Calculated properties

Ir<sub>2</sub>Ga<sub>2</sub>Ge (P-3m1) | PBEsol (remark: doubtful: it relaxed to a cell whose proportions differ from the given one's by over 8%) | cell volume per atom: 15.8 Å³/atom
triclinic Mg<sub>2</sub>V<sub>2</sub>O<sub>7</sub> | HSE06 | a: 4.914 angstrom | cell parameter along the b axis: 5.427 angstrom | c lattice constant: 10.67 angstrom | crystallographic density D<sub>x</sub>: 3.259 g/cc | mean nearest-neighbour distance: 1.744 angstrom | minimum distance from O to its nearest neighbors: 1.615 angstrom; vs observed: a = 4.93, b = 5.42, c = 10.679 Å (triclinic, powder XRD, on the paper's own axes), density = 3.1 g/cm³ (triclinic, observed density)
Sc<sub>2</sub>NiGaO<sub>6</sub> (R3), at the lattice parameters of Sc<sub>2</sub>NiAlO<sub>6</sub> | HSE06 | net magnetization: 0.10 μB/atom
C<sub>2</sub>H<sub>4</sub>N<sub>2</sub>O<sub>2</sub> (P2<sub>1</sub>/c), at p = 3 GPa | HLE17 (remark: doubtful) | hole effective mass m<sub>h</sub>* harmonically averaged over directions: 3.115 m_e
FeS<sub>2</sub>I (C2/m), (001)-plane biaxial strain: +1.5% | r2SCAN | N(E) within ~0.4 eV of E<sub>F</sub>: 0.538 states/eV per atom | largest atomic spin magnetic moment: 0.803 μB
C<sub>10</sub>H<sub>4</sub>Cl<sub>2</sub>N<sub>4</sub>Te<sub>4</sub> (P2<sub>1</sub>/c) | LDA (remark: doubtful) | CBM effective mass: 0.68 m_e
Ag<sub>2</sub>HgSbTe<sub>4</sub> (I-42m) | HSE06 | calculated band gap: 0.00 eV
FeCd<sub>2</sub>SeTe<sub>2</sub> (C2/m) | PBEsol | net magnetization: 0.04 μB/atom